cubic perovskite CaTiO3 by HSE06 → calculated energy gap 3.43 eV [observed: CaTiO3 (orthorhombic perovskite, Pnma): band gap = 3.5 eV]
Ti2RuZn in P4/mmm, -1% [001] uniaxial strain by PBEsol → volume 14.5 Å^3/atom
ordered Sc0.5In0.5N in P2/m by r2SCAN → electron band mass 0.48 m_e
HfRuSn in F-43m by vdW-DF3-opt1 → enthalpy of formation -0.32 eV/atom
Ag2Hf2NbPO10 in C2 by optB88-vdW (remark: doubtful) → hole conductivity effective mass (directional harmonic mean) 4.273 m_e
Na2InGaS4 in I-4, on the lattice of Na2InGaSe4 by HISS → calculated smallest valence-to-conduction band gap at the same k-point 3.417 eV
2H-AgAlO2, +2% [0001] uniaxial strain by PET-OMAD-S (machine-learned potential) → volume 11.1 Å^3/atom [observed: unstrained AgAlO2 (P63/mmc): volume = 11.09 Å³/atom (diffraction)]
Ti4NiGaC2 in P-6m2 by r2SCAN → N(E) within ~0.2 eV of EF 0.449 states/eV per atom
La2O2Se in P-3m1, under 2 GPa pressure by r2SCAN (remark: without LO-TO splitting) → highest Γ-point phonon frequency 395 cm-1
MoNi2Al in P4/mmm by r2SCAN → calculated density 8.126 g/cm3, mean nearest-neighbour distance 2.504 Å, a 2.682 Å, c-axis lattice parameter 6.830 Å, mean distance between the nickel site and the 14 closest atoms 2.713 Å
antifluorite Li2O, under biaxial strain of +0.8% in the (110) plane by r2SCAN-L → elastic strain energy 0.576 meV per atom
BaAl2O4 in Ama2, under biaxial strain of -1% in the (001) plane by r2SCAN → frequency of the lowest Γ-point optical mode (negative values denote imaginary frequencies) 31.56 cm-1, relative permittivity εr (electronic contribution, averaged over directions) 2.875, direction-averaged n(0) 1.696 [observed: unstrained BaAl2O4 (P63): refractive index = 1.683 (at 589 nm)]
2H-MoTe2 in P63/mmc, shear strain of +3.6% between the [11-20] and [0001] directions by vdW-DF-cx → frequency of the lowest Γ-point optical mode (negative values denote imaginary frequencies) 29.09 cm-1
InAl2P2As in I-4m2, under biaxial strain of -4.5% in the (110) plane by HSE06 → calculated smallest valence-to-conduction band gap at the same k-point 2.148 eV, elastic strain energy 37.35 meV per atom, average in-plane normal stress (+ tensile, − compressive) -6.078 GPa
ordered Sn0.125Si0.875 in I-42m, -3% (001) biaxial strain, out-of-plane dimension fixed by HSE06 → calculated smallest valence-to-conduction band gap at the same k-point 1.170 eV
TiTaPd2Si2 in Amm2, keeping the TiTaNi2Si2 lattice by MACE-MPA-0 (machine-learned potential) (remark: doubtful: it relaxed to a cell whose proportions differ from the given one's by over 8%; without LO-TO splitting) → highest Γ-point phonon frequency 414 cm-1
LaNiCuSi in P-6m2, on the lattice of SrNiCuSi by r2SCAN → N(E) within ~0.2 eV of EF 0.724 states/eV per atom
PtSn4 in Ccce by r2SCAN → volume 23.9 Å^3/atom [observed: volume = 23.39 Å³/atom (diffraction)]
LiAgIn2Se4 in I-4 by HLE17 → hole conductivity effective mass (directional harmonic mean) 0.652 m_e
IrSnSe4 in P-1 by r2SCAN+D3(BJ) → a 3.711 Å, lattice parameter b 6.054 Å, c-axis lattice parameter 6.649 Å, calculated density 7.500 g/cm3, mean nearest-neighbour distance 2.519 Å, mean nearest-neighbour (NN) distance of tin for a coordination number of 6 2.713 Å
Cd4TeS3 in P-43m by PBEsol → enthalpy of formation -0.55 eV/atom
GdY3O4F4 in Cm by PBEsol → mean nearest-neighbour (NN) distance of gadolinium for a coordination number of 8 2.363 Å, mean nearest-neighbour (NN) distance of yttrium for a coordination number of 8 2.337 Å
MnNi5 in Cmmm, keeping the TaNi5 lattice by r2SCAN → net magnetization 1.19 μB per atom
wurtzite BeSe in P63mc by RPA@r2SCAN → enthalpy of formation -1.03 eV/atom